Calculated properties

| crystal | symmetry | case | method | remark | V/N [Å³ per atom] | measured |
|---|---|---|---|---|---|---|
| Sc2Te | P4/nmm | - | AM05 | - | 24.6 | - |
| PbBe2ZnSe4 | Pm | - | DFT-HSE06 | - | 22.9 | - |
| La4CuIn | P4/mmm | - | DFT-PBEsol | - | 28.6 | - |
| rhombohedral BaTiO3 | R3m | -0.8% biaxial strain in the (11-20) plane | rigid-ion Morse (force field) | doubtful | 12.7 | unstrained BaTiO3 (R3m): volume = 12.84 Å³/atom (diffraction) |
| YCdInO4 | R3m | - | AM05 | - | 15.3 | - |
| Nb5Ni | Cmmm | (001) plane strained biaxially by -1% | MACE-MPA-0 (machine-learned potential) | - | 16.9 | unstrained Nb5Ni (Fd-3m): volume = 16.44 Å³/atom (diffraction) |
| BaAuZn2Sn | I4mm | - | PET-MAD-S 1.6 (machine-learned potential) | - | 24.3 | - |
| ScPdIn2 | P4/mmm | - | r2SCAN+SOC | - | 19.9 | - |
| Ti2CoGe | F-43m | - | DFT-r2SCAN | - | 14.0 | - |
| Na2PtF6 | Fm-3m | - | vdW-DF2 | - | 14.3 | - |
| Cu2AlGaSe4 | I-4 | - | PET-OMat-S (machine-learned potential) | - | 22.4 | - |
| Li2PdSb | F-43m | - | WC | - | 15.8 | - |
| Ca4BiTe2Br | I4/mmm | - | SOGGA11 | - | 33.9 | - |
| Ti2AgAl3 | Cmmm | (010) plane strained biaxially by +1.5% | EAM (force field) | doubtful: it relaxed to a cell whose proportions differ from the given one's by over 8% | 17.6 | - |
| Hf2ZrPbSe8 | P3m1 | - | r2SCAN+D3(BJ) | - | 26.0 | - |
| CdS | Cmc21 | - | DFT (LDA) | - | 24.0 | CdS (F-43m): volume = 24.81 Å³/atom (diffraction) |
| Au5Cd | P-62m | - | DFT-PBEsol | - | 17.3 | - |
| K4Pt2SeS3 | C2 | - | DFT-r2SCAN | - | 24.9 | - |
| LuTl2InCl6 | R3 | - | mBEEF | - | 34.5 | - |
| SrPdAg4 | P-6m2 | - | vdW-DF-cx | - | 20.5 | - |
| MgPbSn4Se6 | P2/m | - | DFT-PBEsol | - | 25.9 | - |
| wolframite-type GaTaO4 | - | (001) plane strained biaxially by +1.2% | DFT-PBEsol | - | 10.8 | - |
| BaZrN2O8 | P-3m1 | - | PBEsol0 | - | 13.1 | - |
| Rb3Li2I5 | Immm | - | r2SCAN+D3(BJ)-ATM | - | 37.8 | - |